O32Sc7TcV8 (#5) by HSE06 → calculated electronic band gap 2.1 eV
In4Sb2Se9 (P21/m) by HSE06+D3 → average volume per atom 26 Å³ per atom
ZrTa3N6 (P21/m) by r2SCAN → average volume per atom 10 Å³ per atom
Al4LiRu3 (#123), no spin by r2SCAN → average volume per atom 14 Å³ per atom
CoLi4O6Sb (#5) by r²SCAN+U → calculated electronic band gap 3.3 eV
CuErS2 (#62) by r²SCAN+rVV10 (remark: 4f moments left out) → total magnetic moment per atom 0.0 Bohr magnetons per atom
NpRu6Sc5 (#65), (010) slab by r2SCAN (remark: on (010), next to Ru and Sc) → r2SCAN energy of H2O fragments coadsorbed on neighboring sites -2.98 eV
SbSe2 (#12) by QSGW with the vertex → Eg (QSGW with vertex corrections) 0.95 eV, Eg^dir (QSGW + vertex) 1.00 eV
AuGaMg (#189) by r2SCAN → incompressibility 87 GPa
KMgBO3 (P213) by DD-r²SCANH → offset of the lowest direct gap above the band gap computed with DD-r²SCANH 0.15 eV
cubic indium(III) oxide by evGW0 from r²SCAN → lowest direct quasiparticle bandgap at the evGW₀ level 3.00 eV [expt.: optical gap 3.75 eV (direct, undoped)]
Co6GeMn5 (#71) by r2SCAN → total magnetic moment per atom 1.8 Bohr magnetons per atom
Ag2CdSe4Si (#121) by the study of doping limits (r²SCAN, against HSE06's band edges) → depth of the n-type pinning level below the bottom of the conduction band 0.41 eV, EF − EV at the p-type doping limit 0.20 eV
CdMg2Se2Te (#36) by HSEsol → total magnetic moment per atom 0.0 Bohr magnetons per atom
Ga4Lu3Ni2 (#62), (001) slab, slab: large by RPBE → DFT (RPBE) adsorption energy for H* 0.14 eV, DFT (RPBE) adsorption energy for S* -2.309 eV, ΔE_H* − ΔE_S* (RPBE) 2.45 eV
AgCs (#166) by r2SCAN → calculated electronic band gap 0.0 eV
rhombohedral lanthanum oxyfluoride by HSE06 → ΔHf -4.0 eV atom⁻¹ [expt.: formation enthalpy -1211 kJ/mol (powder, 298 K, oxide melt drop solution calorimetry)]
Hf3InN (Cmcm) by PBEsol → incompressibility 150 GPa
C3Ti4 (#12), (31-1) slab by r2SCAN → surface energy σ 2.0 J m-2
NiSi2Ta2 (#12) by r2SCAN → density ρ 11.34 g/cm³, ΔE vs. competing phases 33 meV atom⁻¹, cohesion energy 6.61 eV atom⁻¹, DOS at the Fermi level 0.13 per eV per atom
BaCdFP (#129) by r²SCAN+rVV10 → ΔHf -2.1 eV atom⁻¹
Cr4Sn3AsP8O32 (Cm) by r²SCAN+U → average volume per atom 12 Å³ per atom
Gd3Al5O12 (Ia-3d) by an estimate of Ce³⁺'s light (r²SCAN+U ΔSCF and a learned potential's force constants, scaled to measurement) → estimated Ce³⁺ 5d→4f emission energy 2.19 eV
La3Ga4 (R-3), (02-21) surface by r2SCAN (remark: perhaps lowered by a distortion) → surface energy σ 0.9 J m-2
BaO11Ta4 (#182) by r2SCAN → density ρ 8.00 g/cm³, ΔE vs. competing phases 12 meV atom⁻¹, cohesion energy 7.26 eV atom⁻¹
tin sesquioxide (#148) by HSE06 → calculated electronic band gap 3.5 eV
AgBi2Y (#129) by vdW-DF-cx → average volume per atom 25 Å³ per atom
paratellurite (tellurium dioxide) by PBEsol with ACBN0's U's → mean ACBN0 U_p of the most electronegative anion 7.2 eV
AlAsSZn (#160) by r²SCAN+rVV10, without spin-orbit coupling, averaged at 300 K, over all directions → mean hole effective mass mh* 0.53 m_e
BaIrO3 (C2/c) by r²SCAN+rVV10 (remark: the magnetic order is undecided) → site magnetic moment (max.) 0.63 μB, saturation magnetisation μ_0M_s 0.17 T, absolute spin polarisation at the Fermi level 74 %, energy of the lowest non-ferromagnetic order relative to the ferromagnetic state 3 meV per magnetic atom [expt.: BaIrO3 (9R, C2/m): saturation moment per atom 0.006 μB (single crystal, weak ferromagnetism, approximate, below Tc)]
Ba3CaO12Zr4 (#107) by r²SCAN+rVV10 → G 91 GPa, Young's modulus of elasticity 227 GPa
CaO8V2Zr (#119) by r²SCAN+rVV10 → density ρ 4.01 g/cm³, ΔE vs. competing phases -17 meV atom⁻¹, cohesion energy 6.51 eV atom⁻¹